| crystal | space group | case | experiment | method | remark | calculated electronic band gap [eV] |
|---|---|---|---|---|---|---|
| CdSnS2 | Pmc2_1 | lattice parameters set to PbSnS2 values | - | HSE | - | 0.00 |
| AgYTe2 | R3m | - | - | DFT-LDA | - | 0.35 |
| Mg2PtSi2 | P4/mbm | - | - | GGA-PBEsol | - | 0.00 |
| SrOs2O6 | P-31m | - | - | rev-vdW-DF2 | doubtful: so small a gap may close between the k-points | 0.04 |
| CdZn4S2Te3 | R3m | (10-10) in-plane biaxial strain of -0.8% | - | HSE | - | 1.33 |
| TaNb2Mo3Al2 | C2 | - | - | HSE | - | 0.00 |
| Ti2Mo2S5Te3 | P3m1 | uniaxial strain ∥ [1-100]: +2.25%, transverse dimensions constant | - | rVV10 | - | 0.00 |
| Ti2MoPd | P4/mmm | - | - | HISS | - | 0.00 |
| trigonal Se | P3_121 | (0001) in-plane biaxial strain of -3% | unstrained Se (P3121): band gap = 1.79 eV | HSE06+D3(BJ) | - | 1.33 |
| PbPO2Br | I4mm | - | - | HSE | - | 1.46 |
| Mg4AgCu | I422 | - | - | DFT-LDA | - | 0.00 |
| 2H-NbS2 | P6_3/mmc | (0001) in-plane biaxial strain of +2.4% | unstrained NbS2 (P63/mmc): band gap = 0 eV (a metal, no gap) | rVV10 | - | 0.00 |
| TiNbCAs | P-6m2 | - | - | GGA-PBEsol | - | 0.00 |
| Ti2VAu | P4_2/mmc | - | - | r²SCAN | - | 0.00 |
| CrIr2Zn | Cmmm | - | - | HSE | - | 0.00 |
| GaSCl | P21/m | on the lattice of AlSCl | - | DFT-LDA | - | 2.34 |
| NbOCl2Br | C2/m | at p = 8 GPa | - | DFT-LDA | - | 1.82 |
| orthorhombic AgCNS | Pnnm | -3% biaxial strain in the (001) plane, other dimensions held | AgCNS (C2/c): band gap = 3.4 eV (powder, nanostructure, diffuse reflectance) | r²SCAN | - | 2.74 |
| TiNb2RuN2 | Imm2 | - | - | HSE | - | 0.00 |
| Fr2AgBiBr2Cl4 | I4/mmm | - | - | HISS | - | 2.92 |
| Pt3CdO6 | Cmmm | - | - | HSE | - | 1.19 |
| In2Al5P4As3 | R3m | - | - | DD-PBE0 | - | 1.38 |
| Hg3ZnSe3Te | Pm | - | - | HISS | - | 0.66 |
| AuN2Te | P-1 | - | - | HSE06+D3(BJ) | - | 1.49 |